tetragonal Ti-Ir-Pd compound Ti8IrPd3 (P4/mmm, #123) | r2SCAN | mean atomic volume 15.8 Å³ per atom
monoclinic Hf2Ta2C3 (hafnium tantalum carbide) (C2/m, #12) | r2SCAN | mean atomic volume 13.2 Å³ per atom
rhombohedral Li4Sc3PuSe8 (lithium scandium plutonium selenide) (R-3m, #166) | r2SCAN | mean atomic volume 21.6 Å³ per atom
orthorhombic TlCuSc2S4 (thallium copper scandium sulfide) (Cmcm, #63) | r2SCAN | mean atomic volume 20.5 Å³ per atom
monoclinic Ba2SrPuO6 (barium strontium plutonium oxide) (P21/c, #14) | r2SCAN+U | mean atomic volume 17.2 Å³ per atom
triclinic K2CuSbCl6 (P1, #1) | r2SCAN+rVV10 | mean atomic volume 27.8 Å³ per atom
monoclinic K2In2SnO6 (potassium indium tin oxide) (C2/m, #12) | r2SCAN | mean atomic volume 15.5 Å³ per atom
α-LiMgP | r2SCAN | mean atomic volume 17.9 Å³ per atom
Na2CeTiS4 (P2/m) | r2SCAN | mean atomic volume 21.8 Å³ per atom
orthorhombic Y-Ir compound Y2Ir (Pnma, #62) | r2SCAN | mean atomic volume 24.5 Å³ per atom
triclinic C17H16O2S (P-1, #2) | r2SCAN+rVV10 | mean atomic volume 9.1 Å³ per atom
monoclinic RbCuTiTe2Se (P21/m, #11) | r2SCAN+rVV10 | mean atomic volume 27.0 Å³ per atom
Ca2Zn2Si3 (Cmcm) | r2SCAN | mean atomic volume 19.1 Å³ per atom
Rb3Er3PaS8 (R-3m) | r2SCAN+rVV10 | mean atomic volume 28.3 Å³ per atom
triclinic K3Sr2WO6 (potassium strontium tungsten oxide) (P-1, #2) | r2SCAN+U | mean atomic volume 16.3 Å³ per atom
orthorhombic Ni-Pt compound Ni3Pt (Pmmn, #59) | r2SCAN | mean atomic volume 11.9 Å³ per atom
Zr4InC2Bi (P-6m2) | r2SCAN | mean atomic volume 18.6 Å³ per atom
KNaCuP2O7 (P21/c) | r2SCAN+U | mean atomic volume 13.7 Å³ per atom
orthorhombic Gd-Pt compound Gd2Pt (Pnma, #62) | r2SCAN | mean atomic volume 25.7 Å³ per atom; vs observed: volume 25.52 Å³/atom (diffraction)
orthorhombic Hf-Nb-Mo compound HfNb2Mo2 (Cmcm, #63) | r2SCAN | mean atomic volume 17.6 Å³ per atom
Sc3AuN (C2/c) | r2SCAN | mean atomic volume 16.8 Å³ per atom
monoclinic Ni-Ru-Rh compound NiRuRh (C2/m, #12) | r2SCAN | mean atomic volume 12.6 Å³ per atom
cubic Hg3TeO6 (Ia-3, #206) | r2SCAN | mean atomic volume 15.7 Å³ per atom; vs observed: volume 14.97 Å³/atom (diffraction)
tetragonal Ca-Ni-Zn-Ga compound Ca2NiZn3Ga4 (P-4m2, #115) | r2SCAN | mean atomic volume 18.2 Å³ per atom
monoclinic C18H18O4S2 (C2, #5) | r2SCAN+rVV10 | mean atomic volume 9.6 Å³ per atom; vs observed: volume 10.40 Å³/atom (296 K, diffraction)
triclinic Fe3V2P6O24Te (P1, #1) | r2SCAN+U | mean atomic volume 12.1 Å³ per atom
rhombohedral Ca-Au-In-Al compound CaAu4In2Al (R-3m, #166) | r2SCAN | mean atomic volume 20.8 Å³ per atom
Zn2(BO3)Cl (R-3c) | r2SCAN | mean atomic volume 18.1 Å³ per atom
cubic Rb2SiBr6 (Fm-3m, #225) | r2SCAN+rVV10 | mean atomic volume 30.3 Å³ per atom
orthorhombic V-Cr-Co-Pt compound VCrCoPt (Pmmm, #47) | r2SCAN | mean atomic volume 13.4 Å³ per atom
orthorhombic ordered Ba0.25Sr0.75Cu2B2O6 (P222, #16) | r2SCAN | mean atomic volume 12.6 Å³ per atom
tetragonal BaPdGaGe2 (barium palladium gallium germanide) (I-4m2, #119) | r2SCAN | mean atomic volume 21.7 Å³ per atom